r2SCAN run on Y-124 (Ba2Cu4O8Y) finished: lattice constant a = 3.855 Å, lattice constant b = 27.09 Å, lattice constant c = 3.850 Å; vs experiment: a = 3.871, b = 27.231, c = 3.84 Å (295 K, diffraction, on the paper's own axes)